Simulation summary

Compound	Space group	Theory	Remark	Result	expt.
tetragonal Ba₅Ag₄Zn	P4/mmm	DFT-r2SCAN	-	elastic constant (C11) 41.0 GPa; elastic constant (C12) 17.0 GPa; elastic constant (C13) 17.2 GPa; elastic constant (C33) 41.0 GPa; elastic constant (C44) 12.2 GPa; elastic constant (C66) 13.5 GPa	-
tetragonal Sr₂ZnO₂BrCl	I4mm	DFT-r2SCAN	-	volume 19 Å³/atom	-
(H6IO6)(HSO4)	P-1	r2SCAN+rVV10	-	mean Bader charge (H) 0.66 e; mean Bader charge (S) 4.06 e; mean Bader charge (I) 3.69 e; mean Bader charge (O) -1.24 e	-
Cr2Mn2Fe2GeSi	P-4m2	DFT-r2SCAN	metallic, and in good metals electrons carry most of the heat	bulk over shear modulus 2.02; longitudinal sound speed 5.10 km/s; transverse sound speed 2.78 km/s; mean sound speed 3.11 km/s; Debye temperature 393 K; minimum lattice thermal conductivity 1.1 W/(m K)	-
MnAu3	Pmmn	DFT-r2SCAN	-	electrons per atom (filled shells, Mn 3d) 5.4; band centre from the Fermi level (filled shells, Mn 3d) -3.50 eV; electrons per atom (filled shells, Au 5d) 9.7; band centre from the Fermi level (filled shells, Au 5d) -4.68 eV	-
monoclinic CrSbTe₄	C2/m	r2SCAN+rVV10	-	states at the Fermi level per eV per atom of its element (Cr 3d) 0.26; states at the Fermi level per eV per atom of its element (Sb 5s) 0.11; states at the Fermi level per eV per atom of its element (Sb 5p) 0.11; states at the Fermi level per eV per atom of its element (Te 5s) 0.011; states at the Fermi level per eV per atom of its element (Te 5p) 0.61	-
tetragonal TbCo₂B₂	I4/mmm	DFT-r2SCAN	-	mean Bader basin volume (Tb) 15.3 Å³; mean Bader basin volume (Co) 11.1 Å³; mean Bader basin volume (B) 10.7 Å³	-
β-Si₃N₄	-	GW (G0W0 from r2SCAN)	-	calculated least direct gap 6.98 eV; quasiparticle weight at valence top 0.81; quasiparticle weight at conduction bottom 0.85	Si3N4 (Fd-3m): band gap = 5.05 eV
MnFe2PtN	P4/mmm	DFT-r2SCAN	-	plasma frequency 3.56 eV; rms Fermi velocity 3.31 ×10⁵ m/s; resistivity times mean free path 15.2 ×10⁻¹⁶ Ω m²; lowest plasma frequency 3.41 eV; highest plasma frequency 3.85 eV; resistivity times mean free path along best axis 13.8 ×10⁻¹⁶ Ω m²	-
monoclinic Ag₄ZnF₇	C2/m	DFT-r2SCAN	-	density 6.53 g/cm³	-
orthorhombic RbCuSb₂Se₄·H₂O	Pnma	DFT-r2SCAN	-	energy above hull 12 meV/atom; cohesive energy 3.15 eV/atom; density 4.94 g/cm³; formation energy with spin-orbit coupling -0.661 eV/atom	-
tetragonal BaZnSbF	P4/nmm	DFT-r2SCAN	-	mean Bader charge (Ba) 1.56 e; mean Bader charge (Zn) 0.36 e; mean Bader charge (Sb) -1.04 e; mean Bader charge (F) -0.87 e	-